Simulation summary

DFT-PBEsol run on BaSrRu2O6 (Fm-3m, no. 225), -1.5% biaxial strain in the (111) plane finished: lattice parameter a = 7.856 Å, ρ = 7.171 g/cm³, avg. NN distance r_NN = 2.121 Å, minimum first-shell coordination distance d_min of O = 1.964 Å, longest O–neighbour distance in the first coordination sphere = 1.964 Å, out-of-plane strain normal to (111) = 1.344 %
DFT-PBE run on RuCo3Si4 (R3, no. 146), +1% biaxial strain in the (0001) plane finished: lattice parameter a = 6.446 Å, c lattice constant = 7.809 Å, ρ = 6.917 g/cm³, avg. NN distance r_NN = 2.326 Å, minimum first-shell coordination distance d_min of Co = 2.303 Å, longest Co–neighbour distance in the first coordination sphere = 2.828 Å
PBE+U run on MgMn5O8 (C2, no. 5) finished: lattice parameter a = 8.287 Å, unit-cell edge length b = 8.210 Å, c lattice constant = 6.308 Å, lattice angle β of the conventional cell = 131.0 deg
DFT-PBEsol run on Nb2O5 (Pmmn) finished: lattice parameter a = 3.817 Å, unit-cell edge length b = 12.90 Å, c lattice constant = 3.943 Å, ρ = 4.547 g/cm³, avg. NN distance r_NN = 1.862 Å, min. NN distance for Nb = 1.791 Å; vs measured: Nb2O5 (monoclinic): density = 4.6 g/cm³
DFT-PBE run on AgPd (P3m1, no. 156) finished: lattice parameter a = 2.846 Å, c lattice constant = 9.375 Å, ρ = 10.82 g/cm³, avg. NN distance r_NN = 2.828 Å, minimum first-shell coordination distance d_min of Pd = 2.809 Å, longest Pd–neighbour distance in the first coordination sphere = 2.850 Å
DFT-PBE run on Cu2ZnO4 (I41/amd), +2% biaxial strain in the (110) plane finished: lattice parameter a = 5.494 Å, c lattice constant = 11.03 Å, ρ = 5.121 g/cm³, avg. NN distance r_NN = 1.880 Å, minimum first-shell coordination distance d_min of Cu = 1.861 Å, longest Cu–neighbour distance in the first coordination sphere = 1.866 Å
DFT (r2SCAN) run on SnGe2Te3 (Immm, no. 71) finished: lattice parameter a = 4.308 Å, unit-cell edge length b = 6.116 Å, c lattice constant = 12.97 Å, ρ = 6.286 g/cm³, avg. NN distance r_NN = 2.999 Å
PBE+U run on Mg2FeGaO5 (Ima2, no. 46) finished: lattice parameter a = 13.82 Å, unit-cell edge length b = 5.277 Å, c lattice constant = 5.315 Å
DFT-PBEsol run on chalcopyrite CuGaSe2 (I-42d), at 2 GPa finished: lattice parameter a = 5.527 Å, c lattice constant = 10.98 Å, ρ = 5.766 g/cm³, avg. NN distance r_NN = 2.375 Å, minimum first-shell coordination distance d_min of Ga = 2.414 Å, longest Ga–neighbour distance in the first coordination sphere = 2.414 Å; vs measured: CuGaSe2 (chalcopyrite, I-42d) at ambient pressure: a = 5.6 Å (X-ray diffraction), density = 5.57 g/cm³ (298 K)
rVV10 run on WSeTe (Cm, no. 8), +1.6% biaxial strain in the (001) plane finished: lattice parameter a = 28.75 Å, unit-cell edge length b = 3.527 Å, c lattice constant = 5.980 Å, ρ = 8.764 g/cm³, avg. NN distance r_NN = 2.640 Å, minimum first-shell coordination distance d_min of Te = 2.748 Å
DFT (r2SCAN) run on B-tantalum(V) oxide (C2/c, no. 15), +2.25% biaxial strain in the (010) plane finished: lattice parameter a = 13.14 Å, unit-cell edge length b = 4.781 Å, c lattice constant = 5.662 Å, ρ = 8.495 g/cm³, avg. NN distance r_NN = 1.902 Å, minimum first-shell coordination distance d_min of O = 1.848 Å; vs measured: Ta2O5 (C2/c): a = 12.785, b = 4.854, c = 5.528 Å (X-ray powder diffraction, on the paper's own axes); unstrained Ta2O5 (phase not stated): density = 7.93 g/cm³ (298 K)
DFT-PBEsol run on Na2Mg5Sn3 (I4/mmm, no. 139), +0.75% biaxial strain in the (001) plane finished: lattice parameter a = 4.692 Å, c lattice constant = 23.27 Å, ρ = 3.396 g/cm³, avg. NN distance r_NN = 2.985 Å, minimum first-shell coordination distance d_min of Mg = 2.865 Å, longest Mg–neighbour distance in the first coordination sphere = 3.554 Å
DFT-PBEsol run on TiSi6C7 (R3m, no. 160) finished: lattice parameter a = 3.104 Å, c lattice constant = 53.84 Å, ρ = 3.332 g/cm³, avg. NN distance r_NN = 1.897 Å, minimum first-shell coordination distance d_min of Ti = 1.977 Å, longest Ti–neighbour distance in the first coordination sphere = 2.056 Å
DFT-PBE run on Si2CGe (P-4m2, no. 115), +1% biaxial strain in the (001) plane finished: lattice parameter a = 3.492 Å, c lattice constant = 5.110 Å, ρ = 3.753 g/cm³, avg. NN distance r_NN = 2.094 Å, minimum first-shell coordination distance d_min of Si = 2.012 Å, longest Si–neighbour distance in the first coordination sphere = 2.012 Å
DFT-PBEsol run on MnCoNi6 (P4/mmm, no. 123), +2% uniaxial strain along [001] finished: lattice parameter a = 3.461 Å, c lattice constant = 7.143 Å, ρ = 9.044 g/cm³, avg. NN distance r_NN = 2.447 Å, minimum first-shell coordination distance d_min of Co = 2.447 Å, longest Co–neighbour distance in the first coordination sphere = 2.458 Å
DFT-PBEsol run on ZrTaC2 (R-3m, no. 166) finished: lattice parameter a = 3.209 Å, c lattice constant = 15.80 Å, ρ = 10.47 g/cm³, avg. NN distance r_NN = 2.254 Å